First-principles data

Crystal	Symmetry	Case	Method	Result	experiment
ilmenite magnesium metastannate	-	-	derived from HSE06, and from the study of self-trapping (r2SCAN+rVV10, with the carrier's self-interaction removed), with any spin-orbit correction	calculated bandgap with any SOC correction, minus the depth of the hole polaron level 2.78 eV	-
orthorhombic Bi3 Br4 La1 O4	Amm2, orthorhombic	-	HSE06	calculated lowest direct bandgap 3.25 eV; bandgap calculated with spin–orbit coupling (SOC) 2.71 eV	-
BeB2C2	Pmmn	-	r2SCAN	density 2.33 g/cm3; energy relative to competing phases 12 meV/atom; cohesion energy 6.43 eV/atom	-
rhombohedral Co2 Tc5	R-3m, rhombohedral	-	r2SCAN	E_f 0.16 eV/atom	-
triclinic As2 Cu2 Mn1 O8	P-1, triclinic	-	r2SCAN+U	E_f -1.36 eV/atom	-
rock-salt scandium monoantimonide	-	-	r2SCAN	E_f -1.12 eV/atom	formation enthalpy -224 kJ/mol (298 K, direct synthesis calorimetry)
Ba8Sr8Ti15SnO48	Imm2	(110) surface	r2SCAN	surface energy γ 1.15 J m-2	-
cubic O7 Ti1 V2	Pa-3, cubic	Ga_Ti	the study of a defect (r2SCAN, against HSE06's band edges, with one trapped carrier's self-interaction removed)	energy of formation of the defect with the Fermi energy at the gap centre, in the growth limit that favours it 0.98 eV	-
rhombohedral Ca2 Mg7	R-3m, rhombohedral	-	r2SCAN	density 1.70 g/cm3; energy relative to competing phases 28 meV/atom; cohesion energy 1.85 eV/atom; density of states at the Fermi level 0.52 per eV per atom	-
hexagonal Bi1 In1 Pt2	P-6m2, hexagonal	-	r2SCAN	cell volume per atom 21.6 A^3/atom	-
hexagonal Cu1 Hf5 Pb3	P6_3/mcm, hexagonal	-	r2SCAN	E_f -0.18 eV/atom	-
orthorhombic La2 Ni3	Cmce, orthorhombic	-	r2SCAN	density 7.95 g/cm3; energy relative to competing phases 3 meV/atom; cohesion energy 4.63 eV/atom; density of states at the Fermi level 0.84 per eV per atom	-